{"formula": "V2Se", "sg": "P4/nmm", "case": "+2.4% [001] uniaxial strain, lateral dimensions fixed", "xc": "HSE06+D3(BJ)", "calculated E_gap [eV]": 0.00}
{"formula": "W2NbAl5", "sg": "I4/mmm", "xc": "HSEsol", "calculated E_gap [eV]": 0.00}
{"formula": "AlBiO3", "sg": "C2/m", "xc": "DFT-LDA", "calculated E_gap [eV]": 2.41}
{"formula": "BaBiF6", "sg": "R-3m", "case": "at 2 GPa", "xc": "DFT (PBEsol)", "calculated E_gap [eV]": 0.00}
{"formula": "HgZnSSe", "sg": "P63mc", "xc": "hybrid DFT (HSE06)", "calculated E_gap [eV]": 1.25}
{"formula": "In4BP5", "sg": "R3m", "xc": "DFT (r2SCAN)", "calculated E_gap [eV]": 0.00}
{"formula": "CsHgNO3Cl2", "sg": "P63/mmc", "xc": "HSE12s", "calculated E_gap [eV]": 5.29, "measured": "band gap = 3.1 eV"}
{"formula": "Nb2CrMn3Ni6", "sg": "C2/m", "xc": "DFT-LDA", "remark": "doubtful", "calculated E_gap [eV]": 0.00}